compound & space group & system & expt. & functional & volume [Å³/atom] \\
\hline
AuAg$_{2}$In & I4/mmm & - & - & DFT (r2SCAN) & 18.4 \\
NiCN$_{2}$ & R-3m & -1.5% biaxial strain in the (0001) plane & unstrained NiCN2 (P63/mmc): volume 9.98 Å³/atom (293 K, diffraction) & DFT-PBEsol & 9.1 \\
Na2YScTe4 & P2/m & - & - & PBEsol+D3(BJ)-ATM & 27.8 \\
Zn2Cd2Se3Te & Pm & - & - & Stillinger-Weber (force field) & 26.5 \\
MgAg$_{5}$ & F-43m & - & - & HISS & 19.4 \\
ZrCo$_{2}$P$_{2}$ & P-3m1 & at 4.5 GPa & - & r2SCAN+rVV10 & 13.5 \\
WV$_{2}$ & Fd-3m & - & - & PET-OMAD-S (machine-learned potential) & 13.7 \\
CaAu2Si2 & I4/mmm & - & volume 18.70 Å³/atom (diffraction) & PET-MAD-S 1.6 (machine-learned potential) & 19.0 \\
Co$_{6}$Zn$_{3}$Si$_{2}$Ge & Cmmm & - & - & r2SCAN+SOC & 11.0 \\
YCuP & P-62m & - & - & DFT-PBEsol & 16.6 \\
SrTaO$_{3}$ & Imma & - & - & DFT-PBEsol & 12.9 \\
ScTlTe$_{3}$ & Cmc2$_{1}$ & - & - & r2SCAN+rVV10 & 33.3 \\
Cu$_{2}$Pt$_{3}$ & P-3m1 & - & - & DFT (r2SCAN) & 14.9 \\
Ag$_{2}$HgSiTe$_{2}$Se$_{2}$ & Pc & - & - & DFT (LDA) & 27.0 \\
Ta$_{4}$ZrNbW$_{2}$Co$_{4}$ & Amm2 & +1.5% biaxial strain in the (001) plane & - & DFT (r2SCAN) & 15.5 \\
HfPd$_{3}$ & Pm-3m & - & HfPd3 (P63/mmc): volume 15.57 Å³/atom (diffraction) & optPBE-vdW & 16.2 \\
Cu2In4SbPSe4 & C222 & - & - & PET-OMat-S (machine-learned potential) & 27.2 \\
PtTe$_{5}$ & Cmmm & - & - & optPBE-vdW & 31.3 \\
ordered NaCl$_{0.5}$Br$_{0.5}$ & R-3m & - & - & PET-OMAD-S (machine-learned potential) & 24.1 \\
LaYInAl & F-43m & - & - & DFT (r2SCAN) & 27.3 \\
Cd$_{2}$AuAg$_{6}$Zn$_{3}$ & C2/m & - & - & hybrid DFT (HSE06) & 17.4 \\
BaLa$_{2}$Ru & R3m & - & - & MS-B86bl & 39.5 \\
GaBr2I & P-1 & at 2 GPa & - & r2SCAN+rVV10 & 30.6 \\
SrMgZn$_{2}$ & R-3m & - & - & hybrid DFT (HSE06) & 26.3 \\
Co$_{4}$ZrTaSi$_{4}$ & Cmmm & +1.6% biaxial strain in the (001) plane & - & MS-B86bl & 13.2 \\
Be4Se3S & Amm2 & - & - & DFT (r2SCAN) & 17.2 \\
BaSe & P6$_{3}$/mmc & - & BaSe (Fm-3m): volume 35.94 Å³/atom (diffraction) & PET-OMAD-S (machine-learned potential) & 34.9 \\
Re$_{2}$FeSn$_{3}$ & Cmmm & - & - & DFT (LDA) & 18.9 \\
Re$_{3}$SnGe$_{2}$ & P6/mmm & - & - & SevenNet-l3i5 (machine-learned potential) & 18.5 \\
CuAl$_{2}$Se$_{3}$I & Cm & at 2 GPa & - & DFT-PBEsol & 23.6 \\
B3As2Sb & I-4m2 & at 2.5 GPa & - & DFT-PBEsol & 14.7 \\
ordered BeS$_{0.5}$Se$_{0.5}$ & I-42d & - & - & DFT (r2SCAN) & 15.8 \\